DFT results

tetragonal Li4Cd5Se4S3 in I-4m2, spin-restricted by DFT-r2SCAN -> atomic volume 23 Å3/atom
orthorhombic CsCuSe4 in P212121 by DFT-r2SCAN -> atomic volume 30 Å3/atom
GaAlN2 in I-42d by DFT-PBE -> atomic volume 11 Å3/atom
AuSbTe in C2/c by r²SCAN+rVV10 -> atomic volume 27 Å3/atom
monoclinic GaTaO4 in C2/m by r²SCANh -> atomic volume 12 Å3/atom
cubic Na2InSb in Fm-3m by DFT-r2SCAN -> atomic volume 26 Å3/atom
hexagonal Ba2PtSi3 in P6/mmm by DFT-PBE -> atomic volume 26 Å3/atom
orthorhombic PdICl in Pca21 by r²SCAN+rVV10 -> atomic volume 27 Å3/atom
orthorhombic SrBiO3 in Pnma by DFT-r2SCAN -> atomic volume 16 Å3/atom; vs expt.: SrBiO3 (P21/c): volume 15.38 Å³/atom (diffraction)
tetragonal VSbOF5 in I4mm by r²SCAN+U -> atomic volume 22 Å3/atom
rhombohedral Fe2Co2Al in R-3m by DFT-r2SCAN -> atomic volume 12 Å3/atom
orthorhombic Cs2WS4 in Ama2 by r²SCAN+rVV10 -> atomic volume 36 Å3/atom; vs expt.: Cs2WS4 (Pnma): volume 33.20 Å³/atom (170 K, diffraction)
orthorhombic CaZrO3 in Pnma by DFT-PBE -> atomic volume 13 Å3/atom; vs expt.: volume 12.87 Å³/atom (diffraction)
Chevrel-phase Mo3S4 by r²SCAN+rVV10 -> atomic volume 19 Å3/atom; vs expt.: volume 18.99 Å³/atom (diffraction)
monoclinic P8Cl in C2/m by r²SCAN+rVV10 -> atomic volume 21 Å3/atom
PbSbO2Cl in Cmcm by DFT-PBE -> atomic volume 20 Å3/atom; vs expt.: volume 18.69 Å³/atom (diffraction)